crystal; symmetry; system; observed; functional; calculated VBM–CBM gap [eV]
ScClI2; C2/m; -; -; HISS; 3.56
CuAsSe2; Pnma; -; -; HSE12s+SOC; 0.99
Ta4CoNiAl6; P2/m; -; -; BEEF-vdW; 0.00
AsP5; Cm; sheet, 3 layers; -; LDA; 0.36
ZrNb3C3; R3m; (11-20) slab, film 7.9 angstroms in thickness; -; HISS; 0.00
HfPdSi; Pnma; -; -; optB86b-vdW; 0.00
Ru2Ir2CuAl3; R-3m; (10-10) slab, film 6.1 angstroms in thickness; -; HSE06; 0.00
LaS2 (lanthanum disulphide); Pnma; -; -; HSE06; 1.30
V2Ru; P-3m1; -; -; HSE06; 0.00
MgPb3S3Se; Cm; -; -; HSE06; 1.31
Ba3SiO; Pnma; (001) surface, 14.8 Å film; bulk Ba3SiO (orthorhombic inverse perovskite, Pnma): band gap = 0.62 eV (ceramic, 300 K, diffuse reflectance); HISS; 0.46
BaMgAu; P4/nmm; -; -; HSEsol; 0.00